Computed values

Formula; Symmetry; Case; Functional; Remark; Result; experiment
Nb2CoCuSn2; P3m1; +4.5% uniaxial strain along [1-100], other dimensions held; PBEsol; -; "mean nearest-neighbour (NN) spacing 2.630 Å; minimum first-shell distance around Cu 2.568 Å; longest Cu bond length in the first coordination shell 2.920 Å"; -
In2Ga2Se3Te; -; atomically thin sheet; r2SCAN; doubtful; CBM depth below vacuum 3.94 eV; -
HfSnSe4; P2/m; -; LDA; doubtful: it includes the strain energy of another functional's geometry; formation energy per atom -0.77 eV atom⁻¹; -
trigonal CuP2BiSe6; P-31c, no. 163; uniaxial strain ∥ [11-20]: -0.75%; PBE+D3(BJ); -; computed bandgap 0.56 eV; unstrained CuP2BiSe6 (P-31c): band gap = 1.2 eV (powder, 295 K, diffuse reflectance)
ThAl2; P6/mmm; +1.2% uniaxial strain along [0001]; PBEsol; without LO-TO splitting; maximum zone-center phonon frequency (no LO-TO splitting) 400 cm-1; -
In2GaSe2S; -; atomically thin sheet, uniaxial strain of +1.5% parallel to the shortest primitive vector; PBEsol; -; ionization potential 6.03 eV; -
hexagonal AgCl (silver monochloride); P63mc, no. 186; -; PBEsol; -; computed bandgap 1.03 eV; AgCl (Fm-3m): band gap = 3.2 eV (298 K)
orthorhombic TiNiGeSi; Pmn21, no. 31; -; LDA; -; density of states N(E) averaged over approximately E_F ± 0.2 eV 0.328 states/eV per atom; -
orthorhombic AgLiTa2S6; Cmmm, no. 65; at 4.5 GPa; PBEsol; -; density of states N(E) averaged over approximately E_F ± 0.2 eV 0.193 states/eV per atom; -
Cu3Au-type PtCu3; -; -; PBE; -; atomic volume 13.0 Å3/atom; -
LuYTa2O8; C2; -; PBE; -; minimum optical phonon frequency ω_min at the Γ point (imaginary modes negative) 99.46 cm-1; -
tetragonal In2AsSb; P-4m2, no. 115; -; PBE; -; atomic volume 33.2 Å3/atom; -